Benchmark for Cs2NaLuCl6 double perovskite (Fm-3m)

Lattice constant a. Calculations give 10.77 Å with HSE06 hybrid DFT and 10.83 Å with GGA-PBE. Experiment gives 10.655 Å (X-ray powder diffraction).

Formation energy. Calculations give -2.273 eV/atom with HSE06 hybrid DFT, -2.499 eV/atom with r2SCAN0, -2.532 eV/atom with PET-MAD-S 1.6+D3(BJ) (machine-learned potential), -2.305 eV/atom with PBE0, -2.17 eV/atom with GGA-PBE, -2.173 eV/atom with GGA-PBEsol, -2.456 eV/atom with r2SCAN meta-GGA and -2.071 eV/atom with N12. Experiment gives -2390 kJ/mol, or -2.48 eV/atom (formation enthalpy, ideal cryolite (elpasolite), cubic, single crystal, 298 K, solution calorimetry with thermochemical cycle).